| crystal | space group | method | result | lab value |
|---|---|---|---|---|
| scandium aluminate (ScAlO₃) | C2/m, #12 | r²SCAN | V/N 11.2 A^3/atom | ScAlO3 (Pnma): volume 9.30 Å³/atom (293 K, diffraction) |
| ZnNiCe | P-62m, #189 | r²SCAN | formation energy per atom -0.37 eV per atom | - |
| Ti35N36 | P3m1 | PBEsol | V/N 9.3 A^3/atom | - |
| silicon sesquioxide (Si₂O₃) | R-3c, #167 | r²SCAN | mass per unit volume 2.27 g/cm³; decomposition energy (negative if stable) 133 meV/atom; E_coh per atom 6.16 eV per atom | - |